Cs2HgCl4 in Pnma by PBE+D3 -> lattice parameter a 9.943 Å, lattice parameter b 7.560 Å, cell length c 13.448 Å [lab value: a = 9.814, b = 7.602, c = 13.42 Å (295 K, diffraction, on the paper's own axes)]
hcp Zn in P63/mmc by optB86b-vdW -> bulk modulus B_0 71 GPa [lab value: bulk modulus = 59.8 GPa (hcp)]
Heusler Fe2VSn by PBE+D3 -> spin moment at the Fe site 1.32 μ_B, spin moment at the V site 0.00 μ_B
cubic perovskite BaTiO3 by DFT (PBE) -> theoretical minimum direct energy gap 1.90 eV [lab value: band gap = 3.41 eV (thermal gap from high-temperature equilibrium conductivity (above 600 C), conductivity minimum vs PO2)]
fcc Cs by r2SCAN+D4 -> V/N 123 Å³ per atom [lab value: Cs (Im-3m): volume = 110.45 Å³/atom (5 K, diffraction)]
hcp Gd in P63/mmc by AM05 -> bulk modulus B_0 36 GPa [lab value: bulk modulus = 38 GPa (ultrasonic wave)]
Cs2AgVS4 in Fddd by LAK -> ΔE_f -1.2 eV/atom
MnPS3 in C2/m by rev-vdW-DF2 -> V/N 20 Å³ per atom